Crystal & Space group & Theory & Result & measured \\
\hline
cubic Laves phase LuAl2 & - & revPBE & a 7.796 Å & a = 7.742 Å (powder XRD) \\
CaBi2 & Cmcm & r2SCAN & formation enthalpy -0.6 eV per atom & - \\
CoP3 & Im-3 & r2SCAN & second-order elastic constant C44 126 GPa; second-order elastic constant C66 126 GPa & - \\
hcp Dy & P63/mmc & vdW-DF2 & isotropic shear modulus 23.2 GPa; aggregate Young's modulus 58.5 GPa; Poisson's ratio (polycrystalline average) 0.262; second-order elastic constant C11 68.4 GPa; second-order elastic constant C12 22.2 GPa; second-order elastic constant C13 27.1 GPa & shear modulus 25.4 GPa (low reliability), Young's modulus 63.4 GPa (polycrystal, 298 K), Poisson's ratio 0.238 (hcp), C11 74.66 GPa (hexagonal, single crystal, 298 K), C12 26.16 GPa (hexagonal, single crystal, 298 K), C13 22.33 GPa (hexagonal, single crystal, 298 K) \\
CuHg(SeO3)2 & P21/c & optB86b-vdW & formation enthalpy -0.7 eV per atom & - \\
HfAu3 & Pmmn & BEEF-vdW & average volume per atom 19 A^3/atom & - \\
PdPb2 & I4/mcm & vdW-DF-cx & v_L 2.95 km s⁻¹; transverse sound speed c_T 1.32 km s⁻¹; characteristic Debye temperature Θ 155 K & Debye temperature 147 K (single crystal, calorimetric, normal-state low-temperature specific heat) \\
Co3Al2Si3O12 garnet & - & B3LYP & isotropic shear modulus 80.8 GPa; aggregate Young's modulus 208 GPa; Poisson's ratio (polycrystalline average) 0.286; second-order elastic constant C11 275 GPa; second-order elastic constant C12 105 GPa; second-order elastic constant C13 105 GPa & - \\